DFT results

Crystal & Symmetry & Case & Functional & Remark & Result & experiment \\
\hline
GeScSbTe$_{4}$ & - & nanosheet & DFT-PBE & - & calculated smallest direct gap 0.812 eV & - \\
BaPbV2Se6 & P-6m2 & at 6 GPa & PW91 & - & magnetic moment 0.1 μB per atom & - \\
RbCu4Te3 & P4/mmm & - & DFT-r2SCAN & - & formation energy -0.3 eV per atom & - \\
ordered Ba0.5Sr0.5HfO3 & #123 & (001)-plane biaxial strain: -0.75% & HSE06@PBE & - & calculated band gap 5.5 eV & - \\
TiNbRu2 & P4/mmm & - & DFT-PBEsol & - & formation energy -0.5 eV per atom & - \\
Si clathrate VIII & - & - & DFT-PBE & - & volume 22 Å³ per atom & Si (Fd-3m): volume = 20.02 Å³/atom (diffraction) \\
CaZn$_{2}$ & Imma, no. 74 & under an applied pressure of 3 GPa & DFT-r2SCAN & - & density of states within about 0.2 eV of the Fermi level 0.453 states/eV per atom & - \\
Rb$_{2}$KFe$_{2}$F$_{7}$ & I4/mmm, no. 139 & - & PBE+U & - & lattice constant a 4.276 Å; lattice constant c 21.91 Å & - \\
V$_{2}$CrO$_{6}$ & I$\bar{4}$2m, no. 121 & - & MACE-MPA-0 (machine-learned potential) & - & lowest optical phonon at the zone centre (negative if imaginary) 69.87 cm⁻¹ & - \\
IrCuAl$_{2}$ & P4/mmm, no. 123 & - & DFT-PBEsol & without LO-TO splitting & highest zone-center phonon 344 cm⁻¹ & - \\
CaV$_{2}$As$_{2}$ & P$\bar{3}$m1, no. 164 & +1.5% equibiaxial strain in (0001) & DFT-PBE & - & volume 20 Å³ per atom & - \\
B$_{2}$NP & R3m, no. 160 & +1.5% equibiaxial strain in (0001) & DFT-PBE & - & lowest optical phonon at the zone centre (negative if imaginary) 295.3 cm⁻¹ & - \\
Sb2FeAlO6 & C2/m & - & MACE-MPA-0 (machine-learned potential) & - & shear modulus (Hill average) 65.53 GPa; Young's modulus (Hill average) 162.2 GPa; Poisson's ratio (Hill average) 0.238; longitudinal speed of sound in a polycrystal 5.774 km/s; transverse speed of sound in a polycrystal 3.386 km/s; elastic Debye temperature 484.6 K & - \\
L12 LuAl$_{3}$ & - & - & DFT-r2SCAN & - & Poisson's ratio (Hill average) 0.169; longitudinal speed of sound in a polycrystal 5.641 km/s; transverse speed of sound in a polycrystal 3.560 km/s; elastic Debye temperature 445.1 K & - \\
Zn3GeO4 & Cm & at 6 GPa & DFT-PBEsol & doubtful & lattice constant a 5.482 Å; lattice constant c 6.664 Å; mean distance to the nearest neighbour 1.925 Å; shortest distance from O to its first shell of neighbours 1.888 Å; longest distance from O to its first shell of neighbours 2.133 Å & - \\
SnGe$_{3}$SSe$_{3}$ & Pm, no. 6 & - & PBE0@PBE & - & calculated band gap 1.5 eV & - \\